First-principles data

We ran PBE on lutetium scandium sulfide (Lu₃ScS₄) (space group Pm3̄m) and found that its unit-cell parameter a is 5.350 angstrom, its mass density is 7.569 g cm⁻³ and its average nearest-neighbor distance is 2.675 angstrom.
We ran PBEsol on Ti₇C₃N₄ (space group I4mm) (under an applied pressure of 4.5 GPa) and found that its unit-cell parameter a is 2.983 angstrom, its c lattice constant is 29.59 angstrom, its mass density is 5.386 g cm⁻³, its average nearest-neighbor distance is 2.099 angstrom, its d_min(N–first shell) is 2.083 angstrom and its largest N–ligand distance in the first coordination shell is 2.131 angstrom.
When the Mn-Ir-Pt compound Mn₆IrPt (space group P6̄m2) ((0001) plane strained biaxially by +1.5%) is calculated with PBE, the unit-cell parameter a is 5.276 angstrom, the c lattice constant is 4.006 angstrom, the mass density is 12.33 g cm⁻³, the average nearest-neighbor distance is 2.447 angstrom, the d_min(Ir–first shell) is 2.599 angstrom and the largest Ir–ligand distance in the first coordination shell is 2.642 angstrom.
We ran PBE on zinc tin oxide (ZnSnO₃) (space group R3c) and found that its unit-cell parameter a is 5.350 angstrom, its c lattice constant is 14.22 angstrom, its mass density is 6.558 g cm⁻³, its average nearest-neighbor distance is 2.034 angstrom and its shortest Sn nearest-neighbor distance is 2.074 angstrom. As measured, ZnSnO3 (R3c) has a = 5.262, c = 14.003 Å (powder).